crystal  symmetry  case  method  remark  maximum zone-center phonon frequency (no LO-TO splitting) [cm^-1]  experiment
P  R-3m, #166  at 4 gigapascals  HSE06+D3  without LO-TO splitting  627  P (orthorhombic A17 black phosphorus, Cmce) at ambient pressure: highest zone-centre phonon 467 cm⁻¹ (Raman)
intermetallic La₄Ag₃Zn  P4/mmm, #123  at 8 gigapascals  PET-OMAD-S (machine-learned potential)  doubtful: it relaxed to a cell whose proportions differ from the given one's by over 8%; without LO-TO splitting  153  -
RbNbCl₆ (rubidium niobium chloride)  R-3, #148  at 8 gigapascals  r²SCAN  without LO-TO splitting  403  -
Li₂ZnI₄ (lithium zinc iodide)  Cmmm, #65  -  r²SCAN+D3(BJ)  without LO-TO splitting  291  -
intermetallic BaPdSn₂  R-3m, #166  -  GAM  without LO-TO splitting  136  -
monoclinic WO3  P21/c  -3% uniaxial strain along [100]  PET-OMat-S (machine-learned potential)  without LO-TO splitting  1009  -
LaSnC (lanthanum tin carbide)  P4/nmm, #129  -  HSE  without LO-TO splitting  497  -
TiCr₂CN₂  P3m1, #156  -  GGA-PBEsol  without LO-TO splitting  782  -